Simulation summary

HISS+SOC gives the (010) surface plane of BaS3 (space group Aea2, #41) (thickness t = 8.6 Å) a computed E_gap of 3.08 eV. As measured, BaS3 (P-421m) has a band gap of 2.51 eV (nanostructure, diffuse reflectance).
DFT (PBEsol) gives a neutral Na monovacancy (8-fold site) in Na2PtTe2 (space group Cmc21, #36) (30-atom supercell, referenced to the pure elements) an E_form of 1.87 eV.